We ran DFT-LDA on ordered AlP0.6As0.4 (Imm2) and found that its mean atomic volume is 21 A^3/atom.
When Sn7C (P-43m) is calculated with DFT (PBEsol), the mean atomic volume is 29 A^3/atom.
When PbSTe (P63mc) is calculated with rev-vdW-DF2, the mean atomic volume is 29 A^3/atom.
When hexagonal Na3Sb (P6_3/mmc) is calculated with DFT-LDA, the mean atomic volume is 27 A^3/atom. Experimentally, it has a volume of 29.48 Å³/atom (diffraction).
When Hg3SSe2 (P3m1) (-1.6% axial strain in the [11-20] direction) is calculated with r2SCAN meta-GGA, the mean atomic volume is 28 A^3/atom.
When V2Pd2C (R-3m) is calculated with optB86b-vdW, the mean atomic volume is 12 A^3/atom.
We ran HISS on ordered Ba0.75Sr0.25GaSi (P-6m2) and found that its mean atomic volume is 26 A^3/atom.
We ran AM05 on IrPt5Ni3 (P31m) and found that its mean atomic volume is 13 A^3/atom.
We ran GFN1-xTB (tight binding) on Si5C (I-4m2) (+2.25% biaxial strain parallel to (001)) and found that its mean atomic volume is 18 A^3/atom.
We ran SevenNet-l3i5 (machine-learned potential) on ordered Mg0.25Cd0.25Zn0.5S (R3m) and found that its mean atomic volume is 22 A^3/atom.
When LaIrZn (P-6m2) (+1.6% axial strain in the [1-100] direction) is calculated with DFT-LDA, the mean atomic volume is 21 A^3/atom.
When CdO (P6_3/m) is calculated with r2SCAN meta-GGA, the mean atomic volume is 20 A^3/atom. When CdO (Fm-3m) is measured, the volume is 12.94 Å³/atom (diffraction).
When NbNiCu (I4mm) is calculated with DFT (PBEsol), the mean atomic volume is 13 A^3/atom.
We ran PET-MAD-S 1.6 (machine-learned potential) on RhPdCuAl (F-43m) (at 12 GPa) and found that its mean atomic volume is 12 A^3/atom.
We ran DFT (PBEsol) on ordered Ta1.5Nb2.5Pt (Amm2) and found that its mean atomic volume is 17 A^3/atom.
We ran mBEEF on Pd5Sn (C2) and found that its mean atomic volume is 15 A^3/atom.